Sr4BaN2Se2 [C2/m], lattice fixed to that of BaSr4N2S2 | DFT (r2SCAN) | lowest zone-center optical phonon frequency (negative if imaginary): 31.25 cm⁻¹
hafnium vanadium silicide Hf3VSi2 [Cmmm] | MS0 (remark: doubtful: the average over energy may be far from the value at the Fermi level itself, and can even change the other way) | DOS within ~0.4 eV of EF: 0.626 states/eV per atom
titanium nitride Ti6N [Cmmm] | revTPSS | mean atomic volume: 14.9 Å^3/atom
TaAuPtNi [I-4m2], on the lattice of TaIrPtNi | hybrid DFT (HSE06) | calculated energy band gap: 0.00 eV
strontium scandium bismuth oxide Sr2ScBiO6 [R-3], lattice fixed to that of Ba2ScBiO6 | DFT (r2SCAN) | calculated direct band gap: 2.285 eV
Mo2ReS5Te [Cm] | HSE06+D3(BJ) | mean atomic volume: 17.5 Å^3/atom
Rb2HfCl4Br2 [I4/m] | DFT (r2SCAN) (remark: doubtful) | hole conductivity effective mass (directional harmonic mean): 1.828 mₑ
Sn5Si2C [P3m1], at a pressure of 2 GPa | TM | DOS within ~0.2 eV of EF: 0.290 states/eV per atom
palladium nickel germanide PdNiGe [P4/nmm] | hybrid DFT (HSE06) (remark: without LO-TO splitting) | ω_max(Γ): 298 cm⁻¹
yttrium scandium oxide YScO4 [Cm] | hybrid DFT (HSE06) | distance from yttrium to the closest atom in its first coordination shell: 2.203 Å | distance from yttrium to the furthest atom in its first coordination sphere: 2.373 Å
Ba2BiNbO6 [C2/m], +1.6% uniaxial strain along [001] | G0W0+BSE | n at 589 nm including e–h interaction: 2.597
alpha-Co [P63/mmc], uniaxial strain ∥ [1-100]: -2% | PET-OMat-S (machine-learned potential) | mean atomic volume: 10.7 Å^3/atom; vs measured: unstrained Co (P63/mmc): volume 11.08 Å³/atom (diffraction)
sodium manganese hydride Na3MnH6 [R-3] | PET-OMat-S (machine-learned potential) (remark: doubtful: the cell is unstable against strain in DFT) | elastic stiffness constant C11: 46.82 GPa | elastic stiffness constant C12: 28.32 GPa | elastic stiffness constant C13: 17.23 GPa | elastic stiffness constant C33: 62.73 GPa | elastic stiffness constant C44: -2.32 GPa
potassium mercury antimonide K4HgSb2 [R-3m] | PET-OMAD-S+D3(BJ) (machine-learned potential) (remark: without LO-TO splitting) | ω_max(Γ): 199 cm⁻¹
TiAl3-type InPd3 | DFT (PBEsol) | mean atomic volume: 15.6 Å^3/atom
tungsten niobium silicide WNb2Si2 [P4/mbm] | DFT (r2SCAN) | resistivity ρ at 300 K: 38.4 uOhm cm